DFT results

| crystal | space group | case | measured | method | remark | result |
|---|---|---|---|---|---|---|
| diamond cubic Si | Fd-3m | (110) surface, 5.8 Å film, hydrogen-capped | - | DFT-r2SCAN | doubtful: it includes the strain energy of another functional's geometry | surface energy relative to the bulk and H2 molecules 0.142 J/m² |
| GeSi3O8 | Cmmm | neutral vacancy on the O sublattice (VO) (site 2 of 3), 24-atom cell, chemical potentials of the pure elements | - | DFT-r2SCAN | - | formation energy 5.77 eV |
| In8Se5S3 | Pm | neutral S-on-Se antisite (SSe) (site 1 of 5), 32-site supercell | - | PBE+D3(BJ) | - | mean outward shift of the defect site's first shell of neighbours -0.029 Å; largest shift of a host atom 0.036 Å |
| rocksalt ZnS | - | - | - | DFT-PBEsol | doubtful | density of states within about 0.4 eV of the Fermi level 0.127 states/eV per atom |
| B2NP | R3m | (11-20) surface, 10.1 Å film | - | PW91 | doubtful | work function 4.71 eV |
| TaWCo4 | P-6m2 | - | - | EAM (force field) | - | bulk modulus 207 GPa |
| CrB-type CaSi | Cmcm | (001) surface, 7.7 Å film | - | r2SCAN+D3(BJ) | doubtful: it includes the strain energy of another functional's geometry | surface energy 1.01 J/m² |
| In3GaAl2N6 | P3m1 | neutral In-on-Al antisite (InAl) (site 2 of 2), 36-atom cell, chemical potentials of the pure elements | - | DFT-PBEsol | - | formation energy 2.44 eV |
| PdNiGe2 | P21/m | (010) surface, 7.0 Å film | - | DFT-PBEsol | - | surface energy 1.50 J/m² |
| B2 AgLi | - | - | - | DFT-PBEsol | - | density of states within about 0.4 eV of the Fermi level 0.271 states/eV per atom |
| L10 PdPt | P4/mmm | - | - | DFT-PBEsol | - | energy of mixing from Pd and Pt in the Fm-3m structure -27.68 meV/atom; Drude plasma energy (mean over directions) 7.393 eV; Drude plasma energy (in the basal plane) 7.536 eV; Drude plasma energy (along c) 7.098 eV; resistivity times mean free path, ρλ (mean over directions) 4.274 10⁻¹⁶ Ω m²; resistivity times mean free path, ρλ (in the basal plane) 4.164 10⁻¹⁶ Ω m² |
| CsI | Fm-3m | (001) surface, 7.6 Å film | bulk CsI (B2 (CsCl-type), Pm-3m): band gap 6.3 eV | DFT-HSE06 | - | calculated smallest direct gap 4.914 eV |
| PtPdSi(110) surface | F-43m | 10.1 Å slab | - | DFT-PBEsol | doubtful: it includes the strain energy of another functional's geometry | surface energy 1.52 J/m² |
| 1T-TiS2 | P-3m1 | neutral S vacancy, 27-atom cell, Ti-rich | - | SevenNet-0 (machine-learned potential) | doubtful: it includes the strain energy of another functional's geometry | formation energy -0.68 eV |
| CdMg2O3 | I-4m2 | neutral Cd interstitial (Cd_i), 30-site supercell | - | DFT-PBE | - | calculated widest gap near the Fermi level 0.860 eV; calculated gap between filled and empty levels 0.860 eV |
| chalcopyrite AgGaS2(110) surface | I-42d | 4.1 Å slab | - | DFT-r2SCAN | - | mean distance to the nearest neighbour 2.267 Å; distance between the film's outermost nuclei 3.152 Å; shortest distance between two atoms 2.197 Å |
| β-CsCl | - | - | CsCl (Pm-3m): formation enthalpy -442.9 kJ/mol, or -2.295 eV/atom (compiled standard enthalpy) | r2SCAN+D3(BJ) | doubtful: it includes the strain energy of another functional's geometry | formation energy -2.30 eV per atom |
| NbSiC2 | P63mc | neutral vacancy on the C sublattice (VC) (next to 1 Nb and 3 Si), 32-site supercell | - | DFT-PBEsol | - | density of states within about 0.4 eV of the Fermi level 0.440 states/eV per atom |
| GaB6As | C2 | neutral As interstitial (As_i), 32-atom cell, chemical potentials of the pure elements | - | rSCAN | doubtful: it includes the strain energy of another functional's geometry | formation energy 2.18 eV |
| KIn4(100) surface | I4/mmm | 7.4 Å slab | - | DFT-PBE | - | calculated band gap 0.00 eV |
| CoCuAl(110) surface | F-43m | 9.7 Å slab | - | optB86b-vdW | doubtful: it includes the strain energy of another functional's geometry | surface energy 1.50 J/m² |
| Ge2Sb4Se3Te5 | Cm | sheet, 2 layers | - | DFT (LDA) | doubtful | ionization energy 5.87 eV |
| AgAl3(11-20) surface | P-6m2 | 4.3 Å slab | - | EAM (force field) | - | surface energy 1.15 J/m² |
| SnSi3Ge4 | P-43m | - | - | PET-OMat-S (machine-learned potential) | - | energy of mixing from SiGe and SnGe in the F-43m structure 39.66 meV/atom |